Calculated properties

We ran DFT-PBEsol on AlB2-type ScB2 [P6/mmm] and found that its a is 3.129 Å, its c-axis lattice parameter is 3.487 Å, its density is 3.739 g/cc, its mean nearest-neighbor separation is 2.041 Å, its shortest center-to-vertex distance in the B coordination polyhedron is 1.806 Å and its maximum first-shell bond length around boron is 1.806 Å. Experimentally, ScB2 (P6/mmm) has a = 3.148 Å (AlB2 type, X-ray powder diffraction) and a density of 3.67 g/cm³ (AlB2 type, 298 K).
When Ti2CN [R-3m] is calculated with DFT-PBEsol, the a is 3.002 Å, the c-axis lattice parameter is 14.74 Å, the density is 5.272 g/cc and the mean nearest-neighbor separation is 2.122 Å.
We ran DFT-PBEsol on L12 Cu3Pt (under 9 GPa pressure) and found that its a is 3.618 Å, its density is 13.53 g/cc, its mean nearest-neighbor separation is 2.558 Å, its shortest center-to-vertex distance in the Pt coordination polyhedron is 2.558 Å, its maximum first-shell bond length around platinum is 2.558 Å and its change in cell volume is -4.013 %. When Cu3Pt (cP4, Pm-3m) at ambient pressure is measured, a = 3.68 Å.
When InAg [P3m1] is calculated with DFT-PBEsol, the a is 3.118 Å, the c-axis lattice parameter is 9.671 Å, the density is 9.081 g/cc and the mean nearest-neighbor separation is 2.895 Å.
We ran DFT-PBEsol on zinc blende CdS [F-43m] (under 4 GPa pressure) and found that its a is 5.715 Å, its density is 5.142 g/cc, its mean nearest-neighbor separation is 2.474 Å, its shortest center-to-vertex distance in the Cd coordination polyhedron is 2.474 Å, its maximum first-shell bond length around cadmium is 2.474 Å and its change in cell volume is -5.498 %. Measurements on CdS (cubic, F-43m) at ambient pressure find a = 5.82 Å (X-ray diffraction) and a density of 4.82 g/cm³.
When B2 ZrRu [Pm-3m] is calculated with DFT-PBEsol, the a is 3.232 Å, the density is 9.456 g/cc and the mean nearest-neighbor separation is 2.799 Å. Measurements on it find a = 3.25 Å (diffraction).
We ran DFT-PBEsol on CaCN2 [R-3m] (under 4 GPa pressure) and found that its a is 3.567 Å, its c-axis lattice parameter is 14.73 Å, its density is 2.460 g/cc, its mean nearest-neighbor separation is 1.522 Å, its shortest center-to-vertex distance in the C coordination polyhedron is 1.231 Å and its maximum first-shell bond length around carbon is 1.231 Å. Experimentally, CaCN2 (R-3m) at ambient pressure has a = 3.701, c = 14.714 Å (diffraction). Experimentally, CaCN2 (trigonal, R-3m) at ambient pressure has a density of 2.29 g/cm³ (293 K).
We ran DFT-PBEsol on hexagonal InN (under 3 GPa pressure) and found that its a is 3.507 Å, its c-axis lattice parameter is 5.661 Å, its density is 7.094 g/cc, its mean nearest-neighbor separation is 2.137 Å, its shortest center-to-vertex distance in the In coordination polyhedron is 2.137 Å and its maximum first-shell bond length around indium is 2.146 Å. As measured, InN (P63mc) at ambient pressure has a density of 6.81 g/cm³ (298 K). As measured, InN (wurtzite, P63mc) at ambient pressure has a = 3.54 Å (298 K).
We ran DFT-PBEsol on wurtzite ZnO and found that its a is 3.231 Å, its c-axis lattice parameter is 5.216 Å, its density is 5.730 g/cc, its mean nearest-neighbor separation is 1.970 Å, its shortest center-to-vertex distance in the Zn coordination polyhedron is 1.970 Å and its maximum first-shell bond length around zinc is 1.977 Å. In the lab, it shows a = 3.252, c = 5.203 Å and a density of 5.68 g/cm³ (zincite, from specific gravity).
We ran DFT-r2SCAN on GaBAs2 [R3m] (-2.25% biaxial strain parallel to (0001)) and found that its a is 3.613 Å, its c-axis lattice parameter is 18.55 Å, its density is 5.474 g/cc, its mean nearest-neighbor separation is 2.162 Å, its shortest center-to-vertex distance in the As coordination polyhedron is 2.068 Å and its maximum first-shell bond length around arsenic is 2.432 Å.
When Nowotny–Juza CdLiAs is calculated with DFT-PBEsol, the a is 6.240 Å, the density is 5.310 g/cc, the mean nearest-neighbor separation is 2.702 Å and the average bond length from Cd to its 4 closest atoms is 2.702 Å.
When TiNiSi [F-43m] (at 5 GPa) is calculated with DFT-PBEsol, the a is 5.465 Å, the density is 5.480 g/cc, the mean nearest-neighbor separation is 2.366 Å, the shortest center-to-vertex distance in the Ti coordination polyhedron is 2.366 Å, the maximum first-shell bond length around titanium is 2.366 Å and the change in cell volume is -2.715 %.
When berndtite (SnS2) [P-3m1] (uniaxial strain ε = -0.75% along [1-100]) is calculated with PBE+D3(BJ), the a is 3.649 Å, the c-axis lattice parameter is 5.797 Å, the density is 4.521 g/cc, the mean nearest-neighbor separation is 2.573 Å, the shortest center-to-vertex distance in the Sn coordination polyhedron is 2.573 Å and the maximum first-shell bond length around tin is 2.583 Å. When unstrained SnS2 (CdI2 type, P-3m1) is measured, a = 3.646, c = 5.88 Å. When unstrained SnS2 (hexagonal, P-3m1) is measured, the density is 4.5 g/cm³.
When CuNa2KO2 [I4mm] (under 4 GPa pressure) is calculated with DFT-r2SCAN, the a is 4.491 Å, the c-axis lattice parameter is 8.948 Å, the density is 3.324 g/cc, the mean nearest-neighbor separation is 2.101 Å, the shortest center-to-vertex distance in the O coordination polyhedron is 1.773 Å and the maximum first-shell bond length around oxygen is 1.773 Å.
When beta-HgS [F-43m] is calculated with DFT-PBEsol, the a is 5.883 Å, the density is 7.590 g/cc, the mean nearest-neighbor separation is 2.547 Å and the average bond length from Hg to its 4 closest atoms is 2.547 Å. In the lab, HgS (F-43m) shows a = 5.85 Å (cF8) and a density of 7.73 g/cm³ (cubic, black, 293 K).
When MgLiAs [F-43m] (under 5 GPa pressure) is calculated with DFT-PBEsol, the a is 5.989 Å, the density is 3.283 g/cc, the mean nearest-neighbor separation is 2.593 Å, the shortest center-to-vertex distance in the As coordination polyhedron is 2.593 Å, the maximum first-shell bond length around arsenic is 2.593 Å and the change in cell volume is -8.236 %. When MgLiAs (MgAgAs type, F-43m) at ambient pressure is measured, a = 6.22 Å.
We ran DFT-PBEsol on rock salt KF and found that its a is 5.310 Å, its density is 2.578 g/cc, its mean nearest-neighbor separation is 2.655 Å and its average bond length from F to its 6 closest atoms is 2.655 Å. In experiments on it, a = 5.35 Å (rock-salt, 298 K) and the density is 2.48 g/cm³ (cubic, 298 K).
When GaBP2 [P-4m2] (+1% biaxial strain in the (001) plane) is calculated with DFT-PBEsol, the a is 3.507 Å, the c-axis lattice parameter is 5.102 Å, the density is 3.770 g/cc, the mean nearest-neighbor separation is 2.114 Å, the shortest center-to-vertex distance in the B coordination polyhedron is 2.053 Å and the maximum first-shell bond length around boron is 2.053 Å.
When α-Zr2N2S (under 8 GPa pressure) is calculated with DFT-PBEsol, the a is 3.550 Å, the c-axis lattice parameter is 6.254 Å, the density is 5.899 g/cc, the mean nearest-neighbor separation is 2.228 Å, the shortest center-to-vertex distance in the Zr coordination polyhedron is 2.098 Å and the maximum first-shell bond length around zirconium is 2.153 Å. Measurements on Zr2N2S (P-3m1) at ambient pressure find a = 3.605, c = 6.421 Å (powder, diffraction).
We ran DFT-PBEsol on Al2W3Ta3 [R32] and found that its a is 7.148 Å, its c-axis lattice parameter is 8.717 Å, its density is 14.83 g/cc and its mean nearest-neighbor separation is 2.595 Å.
When wurtzite AlN (+1% biaxial strain parallel to (0001)) is calculated with DFT-PBEsol, the a is 3.152 Å, the c-axis lattice parameter is 4.964 Å, the density is 3.187 g/cc, the mean nearest-neighbor separation is 1.907 Å, the shortest center-to-vertex distance in the Al coordination polyhedron is 1.907 Å and the maximum first-shell bond length around aluminum is 1.911 Å. When unstrained AlN (2H, P63mc) is measured, the density is 3.26 g/cm³. When unstrained AlN (wurtzite, P63mc) is measured, a = 3.112 Å (300 K).
When Ga2Y [P6/mmm] (-0.75% biaxial strain parallel to (11-20)) is calculated with DFT-PBEsol, the a is 4.141 Å, the c-axis lattice parameter is 4.016 Å, the density is 6.322 g/cc, the mean nearest-neighbor separation is 2.633 Å, the shortest center-to-vertex distance in the Ga coordination polyhedron is 2.392 Å and the maximum first-shell bond length around gallium is 2.400 Å. Experiment gives unstrained Ga2Y (AlB2 type, P6/mmm) a = 4.217, c = 4.111 Å.
When φ-AgIn2 [I4/mcm] is calculated with DFT-PBEsol, the a is 6.792 Å, the c-axis lattice parameter is 5.665 Å, the density is 8.578 g/cc and the mean nearest-neighbor separation is 2.899 Å. In the lab, it shows a = 6.869, c = 5.604 Å (tetragonal).
We ran DFT-PBEsol on BeTe [F-43m] and found that its a is 5.607 Å, its density is 5.147 g/cc, its mean nearest-neighbor separation is 2.428 Å, its shortest center-to-vertex distance in the Te coordination polyhedron is 2.428 Å and its maximum first-shell bond length around tellurium is 2.428 Å. As measured, BeTe (F-43m) has a = 5.58 Å (zincblende (B3)) and a density of 5.09 g/cm³ (zincblende, calculated density).